Simulation summary

With PBEsol, we obtain for Sr2TiMoO6 (I4/m, no. 87) a N(E) within ~0.2 eV of EF of 0.316 states/eV per atom and a largest on-site spin moment of 0.000 μB.
Calculations on TiNb2CN2 (I4mm, no. 107) (+6.75% shear strain between [001] and [100]) with PBE yield a N(E) within ~0.2 eV of EF of 0.417 states/eV per atom, a total energy per atom referenced to zero strain of 20.66 meV atom⁻¹ and a shear component of the stress tensor of 9.265 GPa.
With LDA, we obtain for Pd6SiGe2 (P3, no. 143) (+2.4% biaxial strain in the (0001) plane, other dimensions held) a N(E) within ~0.2 eV of EF of 0.253 states/eV per atom.
Calculations on CaCoNiAs2 (I-4m2) with PBE yield a N(E) within ~0.2 eV of EF of 0.737 states/eV per atom, a DOS spin polarization near EF of -35.58 % and a largest on-site spin moment of 0.707 μB.
Calculations on PbH4 (Cmcm, no. 63) (on the lattice of SnH4) with RPBE yield a N(E) within ~0.2 eV of EF of 0.152 states/eV per atom.
With PBEsol, we obtain for Zn4SSe3 (P4/mmm) a N(E) within ~0.2 eV of EF of 0.301 states/eV per atom.
With PW91, we obtain for In2SbCl (R-3m) a N(E) within ~0.2 eV of EF of 0.476 states/eV per atom.
Calculations on CdFe4P4S (I4/mmm, no. 139) with r2SCAN yield a N(E) within ~0.2 eV of EF of 0.789 states/eV per atom, a DOS spin polarization near EF of -33.24 % and a largest on-site spin moment of 2.182 μB.
With r²SCAN+rVV10, we obtain for MoReS4 (Cm, no. 8) a N(E) within ~0.2 eV of EF of 0.441 states/eV per atom.
With PBEsol, we obtain for MnPdTe2 (P-3m1, no. 164) (-0.5% uniaxial strain along [0001]) a N(E) within ~0.2 eV of EF of 0.533 states/eV per atom, a DOS spin polarization near EF of 11.88 %, a largest on-site spin moment of 3.495 μB, a total energy per atom referenced to zero strain of 0.102 meV atom⁻¹ and a stress along the uniaxial loading direction (positive for tension) of -0.319 GPa.
With PBE+D3(BJ), we obtain for TaWSe4 (P-6m2, no. 187) a N(E) within ~0.2 eV of EF of 0.416 states/eV per atom.
With PBE+D3(BJ), we obtain for Hf2TiSe4Te2 (P3m1, no. 156) (+1.6% biaxial strain in the (0001) plane) (remark: doubtful) a N(E) within ~0.2 eV of EF of 0.228 states/eV per atom.
With PBEsol, we obtain for manganese distannide (MnSn2) (I4/mcm, no. 140) (-0.75% biaxial strain in the (100) plane) a N(E) within ~0.2 eV of EF of 0.560 states/eV per atom, a DOS spin polarization near EF of -33.69 %, a largest on-site spin moment of 2.135 μB and an avg. in-plane stress (+ = tension) of -1.738 GPa. When unstrained MnSn2 (I4/mcm) is measured, the ordered moment is 2.33 μB (for Mn, neutron diffraction).
With PBEsol, we obtain for CuAlO2 (I-42d) (remark: doubtful) a N(E) within ~0.2 eV of EF of 0.099 states/eV per atom.
With PBE+rVV10L, we obtain for NbZrTi2Si4 (Pmmm, no. 47) a N(E) within ~0.2 eV of EF of 0.541 states/eV per atom.
With r²SCAN+rVV10, we obtain for NiSi (Pmmn) (+3.6% biaxial strain in the (001) plane) a N(E) within ~0.2 eV of EF of 0.280 states/eV per atom and an average Fermi velocity of 5.774 10⁵ m/s.
Calculations on barium disilicide (BaSi2) (P6/mmm, no. 191) with PBE yield a N(E) within ~0.2 eV of EF of 0.635 states/eV per atom, an average Fermi velocity of 5.468 10⁵ m/s and a ΔE relative to Pnma of 40.75 meV atom⁻¹.
Calculations on Zn3P2 (Pn-3m) with r2SCAN yield a N(E) within ~0.2 eV of EF of 0.084 states/eV per atom.
Calculations on SnZnTe2 (I4/mcm, no. 140) with PBEsol yield a N(E) within ~0.2 eV of EF of 0.450 states/eV per atom.
Calculations on Ni7Au (P4/mmm) (-4.5% biaxial strain in the (001) plane) with PBE yield a N(E) within ~0.2 eV of EF of 1.761 states/eV per atom, a DOS spin polarization near EF of -77.57 %, a largest on-site spin moment of 0.640 μB and an avg. in-plane stress (+ = tension) of -11.99 GPa.
With PBEsol, we obtain for AlInGa2Sb4 (P222, no. 16) (remark: doubtful) a N(E) within ~0.2 eV of EF of 0.398 states/eV per atom.
With PW91, we obtain for fcc elemental silver a N(E) within ~0.2 eV of EF of 0.270 states/eV per atom and an average Fermi velocity of 14.26 10⁵ m/s.
With r2SCAN, we obtain for Sr2ZrNbO6 (P4/mmm, no. 123) a N(E) within ~0.2 eV of EF of 0.263 states/eV per atom.
With PBE, we obtain for tungsten dioxide (WO2) (P42/mnm, no. 136) (on the lattice of HfO2) a N(E) within ~0.2 eV of EF of 0.842 states/eV per atom.